First-principles data

Crystal	Space group	System	Functional	Remark	Result	measured
cubic YAu₄Ag	No. 216	-	DFT-PBEsol	-	unit cell dimension a 7.693 Å	-
quartz-type GeO₂	-	(0001) slab, 7.6-Å-thick slab	DFT-PBE	-	electron affinity (EA) 5.4 eV	-
monoclinic Li₄AgF₅	No. 12	neutral lithium interstitial (Liᵢ), 30 atoms per supercell	DFT-PBEsol	-	largest displacement of a host atom 0.714 Å	-
orthorhombic Ta₂NbCo₃Ge₂Si	No. 38	-	DFT-PBEsol	-	DOS spin polarization near E_F -3.64 %; maximum local spin moment 0.338 μB; mixing energy relative to Nb₃Co₃Ge₂Si and Ta₃Co₃Ge₂Si in the P6̄2m structure -1.408 meV per atom	-
AlAs	-	slab cut parallel to the (110) plane, roughly 8 angstroms thick	DFT-PBEsol	-	valence band maximum below the vacuum level 5.4 eV	-
In2S3	R-3c	(0001) surface, 8.7 Å film	PET-MAD-S 1.6+D3(BJ) (machine-learned potential)	-	specific surface energy 0.3 J m⁻²	-
B2 YRh	No. 221	(110) slab, 4.8-Å-thick slab	MACE-MPA-0 (machine-learned potential)	-	specific surface energy 1.0 J m⁻²	-
rhombohedral ordered Sn₀.₅Ge₀.₅Se	No. 160	(112̄0) slab, 8.2-Å-thick slab	DFT-PBE	-	computed lowest direct bandgap 0.971 eV	-
HfSe₂	-	ultrathin sheet	DFT (LDA)	-	electronic DOS in a window of about ±0.4 eV centered on the Fermi energy 0.164 states/eV per atom	-
rutile-type MgH₂	-	(100) slab, 9.0-Å-thick slab	DFT-PBE	-	electron affinity (EA) 2.7 eV	-
monoclinic TaSnSe₄	No. 10	-	vdW-DF-C09	-	E_f -0.6 eV atom⁻¹	-
monoclinic SrSnO₂	No. 11	(010) slab, 8.9-Å-thick slab	DFT-PBE	-	computed lowest direct bandgap 2.212 eV	-
trigonal NbWSe₂Te₂	No. 156	neutral tungsten vacancy (V_W), 24 atoms per supercell	rev-vdW-DF2	-	mean radial displacement of the defect's first coordination shell (positive outward) 0.018 Å; largest displacement of a host atom 0.367 Å	-
tetragonal Cs₂Na₂PBr	No. 99	lead-on-sodium substitution (Pb_Na), 25% Pb substitution	revPBE+D3(BJ)	-	computed widest band gap in the vicinity of the Fermi level 0.375 eV; computed HOMO-LUMO energy gap ΔE_HL 0.316 eV	-
trigonal Ge₇C	No. 156	neutral carbon vacancy (V_C), 32-site supercell, μ_C at the C-rich limit	revTPSS	doubtful: it includes the strain energy of another functional's geometry	defect formation enthalpy ΔH_f -2.1 eV	-
rhombohedral Ga₂CO	No. 160	nitrogen-on-oxygen substitution (N_O), 1 out of 7	r²SCAN+rVV10	-	electronic DOS in a window of about ±0.4 eV centered on the Fermi energy 0.107 states/eV per atom	-
Cu	-	-	SCAN	-	electronic DOS in a window of about ±0.2 eV centered on the Fermi energy 0.285 states/eV per atom; average v_F 11.43 10⁵ m/s	-
NbCrN	P4/nmm	Mn substituting for Cr, 1 in 8	DFT-PBEsol	doubtful	electronic DOS in a window of about ±0.4 eV centered on the Fermi energy 0.461 states/eV per atom	-
tetragonal Ni₃Fe	No. 139	(100) slab, 5.3-Å-thick slab	DFT-PBE	-	nearest-neighbor distance averaged over all atoms 2.463 Å; slab thickness d between the centres of the outermost atoms 3.519 Å; minimum interatomic distance 2.457 Å	-
orthorhombic Al₃PN₂	No. 36	(110) slab, 15.1-Å-thick slab	rSCAN	-	valence band maximum below the vacuum level 6.0 eV	-
hexagonal NbWSe₄	No. 187	neutral tungsten vacancy (V_W), 24 atoms per supercell	optB88-vdW	-	electronic DOS in a window of about ±0.4 eV centered on the Fermi energy 0.726 states/eV per atom	-
monoclinic YAlSc₄In₂N₈	No. 12	-	DFT (r2SCAN)	-	computed energy gap 1.6 eV	-
tetragonal PtNi₃Al₄	No. 123	(110) slab, 6.1-Å-thick slab	DFT-PBEsol	-	WF 4.8 eV	-
Nb2Mo2CN3	P3m1	neutral Mo vacancy (next to 6 N), 32-atom cell	DFT-PBEsol	-	mean radial displacement of the defect's first coordination shell (positive outward) 0.079 Å; largest displacement of a host atom 0.185 Å	-
rhombohedral Zr₅C₂N₃	No. 166	chlorine-on-carbon substitution (Cl_C), 1 out of 8	DFT-PBE	-	unit cell dimension a 3.307 Å; cell length c 40.39 Å; doped-site bond distance d_avg, averaged over the 6 nearest neighbours 2.523 Å; relative change in mean atomic volume 1.838 %	-
monoclinic In₃PAsSb	No. 6	neutral indium antisite on the arsenic site (In_As) (site 1 of 2), 24 atoms per supercell	DFT-PBE	-	mean radial displacement of the defect's first coordination shell (positive outward) 0.116 Å; largest displacement of a host atom 0.285 Å	-
tetragonal Li₂ClF	No. 123	(110) slab, 11.9-Å-thick slab	DFT-PBE	doubtful: the cells may differ in a second way, such as a distortion that only some of them made, so their differences needn't come from the stated change	nearest-neighbor distance averaged over all atoms 2.157 Å; slab thickness d between the centres of the outermost atoms 10.25 Å; minimum interatomic distance 1.873 Å	-
cubic Tl₂WCl₆	No. 225	-	DFT-PBE	-	V/N 28 A^3/atom	-
2H-MoSSe	P63mc	-	DFT (LDA)	-	computed widest band gap in the vicinity of the Fermi level 0.791 eV; computed HOMO-LUMO energy gap ΔE_HL 0.791 eV	MoSSe (Janus 1H monolayer, P3m1): optical gap 1.75 eV (monolayer, 77 K, photoluminescence)
rhombohedral Ni₂Al₅	No. 166	(112̄0) slab, 4.3-Å-thick slab	DFT-PBE	-	WF 4.4 eV	-
TaC	-	(110) film, about 8 Å thick, with W for the outermost Ta	DFT-PBEsol	-	WF 4.8 eV	-
LaCoSi	P4/nmm	(100) surface, 10.0 Å film	DFT (LDA)	doubtful: it includes the strain energy of another functional's geometry	specific surface energy 1.4 J m⁻²	-